matlockite (PbFCl) (P4/nmm)
functional: PBEsol
electron effective mass m*: 0.42 m_e

rock-salt BaS (Fm-3m), -1.5% biaxial strain in the (111) plane
functional: r2SCAN
electron effective mass m*: 0.44 m_e

NaSbF6 (Fm-3m), +1.5% uniaxial strain along [111]
functional: TPSS
electron effective mass m*: 0.97 m_e

MgZnO2 (P3m1), +4.5% uniaxial strain along [0001]
functional: PBEsol
electron effective mass m*: 0.24 m_e

cubic perovskite barium tin oxide
functional: PBE
electron effective mass m*: 0.13 m_e
observed: BaSnO3 (cubic perovskite, Pm-3m): electron mass = 0.19 m_e (film, 1.6e+19 carriers per cm³, n-type doped)

wurtzite boron arsenide
functional: RPBE+D3
electron effective mass m*: 0.31 m_e

YScIn2N4 (I-4m2, #119)
functional: PBEsol
electron effective mass m*: 0.19 m_e

antifluorite Li2Te (Fm-3m), +1.2% uniaxial strain along [111]
functional: PBE
electron effective mass m*: 0.36 m_e

antifluorite disodium oxide, -2% axial strain in the [001] direction
functional: LAK
electron effective mass m*: 0.37 m_e

BaCu2Se2 (I4/mmm, #139), -1% (001) biaxial strain
functional: PBE
electron effective mass m*: 0.20 m_e

B3 zinc(II) oxide, +1% (001) biaxial strain
functional: PBEsol
electron effective mass m*: 0.12 m_e
observed: unstrained ZnO (wurtzite, P63mc): electron mass = 0.27 m_e

rock-salt SrTe (Fm-3m), +1.6% biaxial strain in the (001) plane
functional: GLLB-SC
remark: doubtful
electron effective mass m*: 0.37 m_e

ordered In0.25Ga0.5Al0.25As (P-4m2, #115)
functional: GLLB-SC
electron effective mass m*: 0.06 m_e

CaMg2As2 (P-3m1, #164), cell parameters taken from CaMg2Sb2
functional: PBEsol+D3(BJ)
electron effective mass m*: 0.09 m_e

TiSiO4 (F-43m)
functional: r2SCAN
electron effective mass m*: 3.84 m_e

Cs2NaYBr6 (Fm-3m, #225), cell parameters taken from Cs2NaYCl6
functional: TASK
electron effective mass m*: 1.07 m_e

calcia (CaO), -0.8% axial strain in the [111] direction
functional: LDA
electron effective mass m*: 0.54 m_e
observed: unstrained CaO (phase not stated): electron mass = 0.68 m_e (700 to 800 K, polaron, Hall mobility)

K3BrO (Pm-3m, #221), cell parameters taken from K3AuO
functional: LDA
electron effective mass m*: 0.32 m_e

rock-salt calcium selenide (Fm-3m, #225)
functional: AM05
electron effective mass m*: 0.38 m_e

ordered Cd0.5Zn0.5S (P-4m2, #115)
functional: rev-vdW-DF2
electron effective mass m*: 0.13 m_e

zinc-blende boron nitride
functional: WC
electron effective mass m*: 0.38 m_e

In2AlN3 (P3m1, #156)
functional: AM05
electron effective mass m*: 0.07 m_e

aluminum arsenide (AlAs), +1.6% biaxial strain in (111), no Poisson relaxation
functional: r2SCAN
electron effective mass m*: 0.32 m_e
observed: unstrained AlAs (F-43m): electron mass = 0.35 m_e (density-of-states, approximate)

rutile stannic oxide, -1.5% (001) biaxial strain
functional: mBJ
electron effective mass m*: 0.29 m_e
observed: unstrained SnO2 (P42/mnm): electron mass = 0.3 m_e (density-of-states)

PbFI (P4/nmm, #129)
functional: PBEsol
electron effective mass m*: 0.36 m_e

vacancy-ordered double perovskite cesium hexachlorostannate(IV), +1% (001) biaxial strain
functional: LDA
electron effective mass m*: 0.56 m_e

cadmium telluride (CdTe), at a pressure of 4.5 GPa
functional: PBEsol
electron effective mass m*: 0.07 m_e
observed: CdTe (F-43m) at ambient pressure: electron mass = 0.093 m_e (conduction band edge)

ScAgSe2 (P-3m1), -0.75% biaxial strain in the (0001) plane
functional: rev-vdW-DF2
electron effective mass m*: 0.47 m_e

defect chalcopyrite zinc thiogallate (I-4, #82)
functional: PBE
electron effective mass m*: 0.22 m_e

zinc-blende cadmium selenide, +1.6% (111) biaxial strain
functional: LDA
electron effective mass m*: 0.05 m_e
observed: CdSe (F-43m): electron mass = 0.119 m_e (film, doped, 10.5 nm, 4.2 K, cyclotron resonance)

InAl2P2As (I-4m2, #119)
functional: PBEsol
remark: doubtful
electron effective mass m*: 0.33 m_e

GaB3P4 (P-43m, #215)
functional: PBE+D3
electron effective mass m*: 0.24 m_e